compound  space group  case  method  result  experiment
LiAl(CN<sub>2</sub>)<sub>2</sub>  C2/m, no. 12  -  DFT-HSE06  V/N 9.8 Å³ per atom  -
CsHfF<sub>5</sub>  P4/m, no. 83  -  DFT-HSE06  calculated minimum vertical gap between the valence and conduction bands 8.74 eV  -
Ba2La3As4  R-3m  -  DFT-r2SCAN  V/N 36.6 Å³ per atom  -
Gd2SnSe4  Fdd2  -  DFT-r2SCAN  calculated band gap 1.15 eV  -
ScMoGe  I4/mmm, no. 139  -  DFT-r2SCAN  calculated density 6.70 g/cm³; cohesive energy 5.09 eV per atom; DOS at E<sub>F</sub> 0.64 per eV per atom  -
MgCd<sub>2</sub>S<sub>3</sub>  Imm2, no. 44  -  r2SCAN+rVV10  B<sub>0</sub> 62 GPa  -
NbNiB  Pnma  -  the RPA on formation and cohesion (on PBEsol's orbitals)  formation energy from exact exchange plus RPA correlation (EXX+RPA) -0.60 eV per atom  -
ScWB4  Cmmm  no spin  DFT-r2SCAN  calculated density 8.25 g/cm³; cohesive energy 6.79 eV per atom; DOS at E<sub>F</sub> 0.19 per eV per atom  -
TcAlB  Cmcm, no. 63  -  DFT-r2SCAN  calculated density 6.79 g/cm³; energy above the convex hull of competing phases 87 meV per atom; cohesive energy 5.76 eV per atom; DOS at E<sub>F</sub> 0.25 per eV per atom  -
Tl<sub>3</sub>BiTe<sub>3</sub>  Cc, no. 9  -  r2SCAN+rVV10  heat of formation -0.31 eV per atom  -
EuHgSn  P63mc  -  DFT-r2SCAN  V/N 27.6 Å³ per atom  -
La<sub>2</sub>GaGe<sub>2</sub>  Cmcm, no. 63  -  DFT-r2SCAN  magnetic moment 0.11 μB per atom  -
Re2Ni2Ir  P21/m  -  DFT-r2SCAN  magnetic moment 0.00 μB per atom  -
RbNiPdF<sub>5</sub>  Pmmm, no. 47  -  r2SCAN+U  largest atomic magnetic moment 1.74 μ_B; μ<sub>0M</sub> 0.00 T; E(lowest non-FM order) − E(FM) -24 meV per magnetic atom  -
CoAlSi  P4mm, no. 99  -  DFT-r2SCAN  V/N 13.4 Å³ per atom  -
δ-MoN  P63mc  -  DFT-PBE  shear modulus G 210.5 GPa; Young's modulus 522 GPa  shear modulus 190 GPa (ultrasonic sound velocities)